First-principles data

compound, space group, case, method, remark, result, experiment
Ti₇C₂N₅, C2/m, "ordered, space group C2/m, 48% unlike pairs", optB88-vdW, -, "near-Fermi-level density of states (DOS, window half-width ≈ 0.4 eV) 0.354 states/eV per atom", -
ordered InSb₀.₅As₀.₅, F4̄3m, -, HSE06, -, computed E_gap 0.00 eV, "InSb0.5As0.5 (alloy, zinc blende, F-43m): band gap = 0.11 eV (film, 5 K, magneto-infrared transmission)"
Ba₂TiSnO₆, Fm3̄m, (110)-plane biaxial strain: +2.25%, PBE, -, atomic volume 14.2 Å^3/atom, -
ScAlO3, R3c, "+2% uniaxial strain along [1-100], other dimensions held", rigid-ion Morse (force field), -, strain energy per atom 4.828 meV per atom; longitudinal stress in uniaxial tension (+) or compression (−) 7.569 GPa, -
LaTiAl₂O₆, R32, at a pressure of 8 GPa, PBE, -, computed E_gap 0.00 eV, -
AgGaOTe, R3m, -, PBE, doubtful, avg. Fermi velocity v_F 6.524 10⁵ m/s, -
ordered W₀.₅Mo₀.₅Se₂, -, ultrathin sheet, PBEsol, -, ionisation energy 5.25 eV, -
CsPt₂Se₃, R3̄m, "(101̄0)-plane biaxial strain: +2%, cell clamped out of plane", PET-OMat-S (machine-learned potential), -, strain energy per atom 3.972 meV per atom; direction-averaged in-plane stress σ_ip (positive for tension) 1.028 GPa, -
Ta3Nb5N8, P3m1, +1% uniaxial strain along [0001], r2SCAN, -, "near-Fermi-level density of states (DOS, window half-width ≈ 0.4 eV) 0.073 states/eV per atom; strain energy per atom 2.488 meV per atom; longitudinal stress in uniaxial tension (+) or compression (−) 7.631 GPa", -
TaMoCo4Ni2, Amm2, +1.6% biaxial strain in the (010) plane, LDA, -, "near-Fermi-level density of states (DOS, window half-width ≈ 0.2 eV) 0.909 states/eV per atom; spin polarization near E_F -20.50 %; maximum local spin moment 0.150 Bohr magnetons; strain energy per atom 9.087 meV per atom; direction-averaged in-plane stress σ_ip (positive for tension) 8.160 GPa", -
InGaAl₂N₄, P4̄2m, -, GLLB-SC, -, directionally averaged hole effective mass (harmonic mean) 0.552 m₀, -
HfTiV₂O₈, Pm, (010)-plane biaxial strain: +0.8%, PBEsol, -, atomic volume 17.1 Å^3/atom, -
Si4CGe3, Amm2, +1% uniaxial strain along [010], revPBE, -, "near-Fermi-level density of states (DOS, window half-width ≈ 0.2 eV) 0.116 states/eV per atom", -
KFe2As2, I4/mmm, -1% uniaxial strain along [100], PBEsol, -, "near-Fermi-level density of states (DOS, window half-width ≈ 0.2 eV) 0.840 states/eV per atom; spin polarization near E_F -64.73 %; maximum local spin moment 0.827 Bohr magnetons; strain energy per atom 0.254 meV per atom; longitudinal stress in uniaxial tension (+) or compression (−) -0.489 GPa", -
ordered Mg₀.₅Zn₀.₅Te, P4̄m2, (110)-plane biaxial strain: +2.4%, PBE, -, directionally averaged hole effective mass (harmonic mean) 0.275 m₀; strain energy per atom 4.836 meV per atom; direction-averaged in-plane stress σ_ip (positive for tension) 1.021 GPa, -
AlB₇N₈, Fmm2, -, GFN1-xTB (tight binding), doubtful: it relaxed to a cell whose proportions differ from the given one's by over 8%, directionally averaged hole effective mass (harmonic mean) 1.026 m₀, -
TiNi₃, Pm3̄m, using the FeNi₃ cell parameters, EAM (force field), -, v_L (polycrystal) 6.738 km/s; shear sound speed (polycrystalline) 3.452 km/s; Debye temperature derived from elastic moduli 516.0 K, -
V₁₁CrB₈, P2/m, -, PBE, -, atomic volume 9.8 Å^3/atom, -
MnPtNi₆, P4/mmm, -, PET-OMat-S (machine-learned potential), without LO-TO splitting, maximum zone-center phonon frequency (no LO-TO splitting) 267 cm^-1, -
PbFeO₂, P4/mmm, -, LDA, -, net magnetic moment μ 0.97 Bohr magnetons per atom, -
Ti₃PtSi₄, Pm, uniaxially strained by -1% along [001], PBEsol, -, "near-Fermi-level density of states (DOS, window half-width ≈ 0.2 eV) 0.643 states/eV per atom", -
CoSi (cobalt monosilicide), Fm3̄m, -, PBEsol, -, atomic volume 12.2 Å^3/atom, -
B2 rhodium aluminide, Pm3̄m, -, LDA, -, "near-Fermi-level density of states (DOS, window half-width ≈ 0.2 eV) 0.287 states/eV per atom; avg. Fermi velocity v_F 5.551 10⁵ m/s", -
NbMo₅N₆, C2/m, "+3% [001] uniaxial strain, lateral dimensions fixed", PBEsol, -, "near-Fermi-level density of states (DOS, window half-width ≈ 0.4 eV) 0.458 states/eV per atom; strain energy per atom 19.36 meV per atom; longitudinal stress in uniaxial tension (+) or compression (−) 20.19 GPa", -